With DFT (PBEsol), we obtain for the Zr-Pd-Zn compound ZrPd2Zn [Fm-3m, No. 225] (compare: structure) a PBEsol equilibrium volume of 15.96 Å³/atom and a formation energy calculated with the PBEsol functional of -0.658 eV per atom.
Calculations on KNiCoF6 [Pmmm] with r²SCAN+U yield a density ρ of 3.72 g/cm^3 and an energy above the convex hull of competing phases of 43 meV atom⁻¹.
Calculations on (C2H6O)(Cl2) [P2_1/m, No. 11] with r²SCAN+D4 yield a density ρ of 1.53 g/cm^3 and an energy above the convex hull of competing phases of 299 meV atom⁻¹.
With r2SCAN meta-GGA, we obtain for Ti6PtZnN2 (titanium platinum zinc nitride) [Fm-3m, No. 225] a density ρ of 7.02 g/cm^3, an energy above the convex hull of competing phases of 19 meV atom⁻¹, a cohesive energy per atom of 5.64 eV per atom and a DOS at EF of 0.81 per eV per atom.
With DD-r²SCANH with spin-orbit coupling, we obtain for ZnK3PH2 [R3m, No. 160] a lowest direct band-to-band transition energy minus band gap in DD-r2SCANH of 0.07 eV.
When InP (F-43m) is measured, the density is 4.787 g/cm³ (300 K) and the cohesive energy is 3.48 eV per atom. Calculations on wurtzite indium phosphide [P6_3mc, No. 186] with r²SCAN+rVV10 yield a density ρ of 4.75 g/cm^3, an energy above the convex hull of competing phases of -246 meV atom⁻¹ and a cohesive energy per atom of 3.44 eV per atom.
With r2SCAN meta-GGA, we obtain for Mg2O5S [I4_1/amd, No. 141] (no spin) a heat of formation of -2.26 eV per atom.
Calculations on SrBaP2Se6 [P2_1, No. 4] with HSEsol yield a magnetization M of 0.00 μB/atom.
With r2SCAN meta-GGA, we obtain for LaCd4Bi4 [P-3m1] a magnetization M of 0.00 μB/atom.
With HSEsol, we obtain for CdSiN2 [I-42d, No. 122] an atomic volume of 11.5 Å³/atom.
With r2SCAN meta-GGA, we obtain for Na2Fe3As4 (sodium iron arsenide) [Ibam, No. 72] a calculated energy band gap of 0.00 eV.
With r²SCAN+rVV10, we obtain for KAuTe (potassium gold telluride) [P6_3/mmc, No. 194] a density ρ of 6.64 g/cm^3, a cohesive energy per atom of 3.14 eV per atom and a DOS at EF of 0.019 per eV per atom.
With r2SCAN meta-GGA, we obtain for NaFe2VN4 (sodium iron vanadium nitride) [Pmn2_1, No. 31] an atomic volume of 11.9 Å³/atom.
Calculations on YNiGa3Ge (yttrium nickel gallium germanide) [I4mm, No. 107] with r2SCAN meta-GGA yield a shear modulus G of 43 GPa and a modulus of elasticity of 112 GPa.
With DD-r²SCANH, we obtain for Na2MgSiO4 [Pc] a calculated energy band gap of 8.18 eV.
Calculations on Cd2TlSbTe4 [R-3m, No. 166] with r²SCAN+rVV10 yield an atomic volume of 34.5 Å³/atom.
With HSE06 hybrid DFT, we obtain for YRhTe (yttrium rhodium telluride) [F-43m, No. 216] a calculated energy band gap of 0.89 eV.
With r²SCAN+U, we obtain for β-iron(II) molybdate (remark: the magnetic order is undecided) a maximum local magnetic moment of 3.46 μ_B and a μ0M of 0.56 T.
With r2SCAN meta-GGA, we obtain for B2 MgLi [Pm-3m, No. 221] a heat of formation of -0.05 eV per atom.
With r2SCAN meta-GGA, we obtain for Ti2ReRh [Pm-3m] a density ρ of 10.79 g/cm^3 and a DOS at EF of 0.224 per eV per atom.
With r2SCAN meta-GGA, we obtain for WCuSrKO6 [F-43m, No. 216] a magnetization M of 0.00 μB/atom.
Calculations on Mg2FeH5 (magnesium iron hydride) [I4/mmm, No. 139] with HSE06 hybrid DFT yield a calculated energy band gap of 2.30 eV.
Experimentally, SiO2 (α-quartz, P3121) has a formation enthalpy of -217 kcal/mol, or -3.14 eV/atom. Calculations on SiO2 (silica) [Imma, No. 74] with HSE06 hybrid DFT yield a heat of formation of -2.92 eV per atom.
With r2SCAN meta-GGA, we obtain for the La-Cu-Al compound LaCu4Al4 [Cmcm, No. 63] (no spin) an atomic volume of 16.8 Å³/atom.
With DFT (PBE), we obtain for KVO3 (potassium metavanadate) [Pm-3m, No. 221] a magnetization M of 0.00 μB/atom.
In experiments on AlLiGeO4 (R-3), the volume is 11.98 Å³/atom (diffraction). Calculations on AlLiGeO4 [Imma, No. 74] with r2SCAN meta-GGA yield an atomic volume of 9.0 Å³/atom.
With r2SCAN meta-GGA, we obtain for Li5Fe4O8 (lithium iron oxide) [P1, No. 1] a magnetization M of 0.00 μB/atom.
With DFT (PBEsol), we obtain for RbK3ZnO3 (rubidium potassium zinc oxide) [P1, No. 1] an atomic volume of 20.8 Å³/atom.
With r²SCAN+U, we obtain for Rb2Co3F12 (rubidium cobalt fluoride) [P-1, No. 2] a calculated smallest direct band-gap energy Eg,dir of 1.45 eV.
Calculations on CuMnOF2 [P-1] with r²SCAN+rVV10 yield a density ρ of 4.90 g/cm^3, an energy above the convex hull of competing phases of 91 meV atom⁻¹ and a cohesive energy per atom of 4.42 eV per atom.
With r²SCAN+rVV10, we obtain for Rb2AgAuI6 (rubidium silver gold iodide) [P2_1, No. 4] an atomic volume of 38.8 Å³/atom.
Calculations on ordered Ta0.5Nb0.5P [Imm2, No. 44] with r2SCAN meta-GGA yield a magnetization M of 0.00 μB/atom.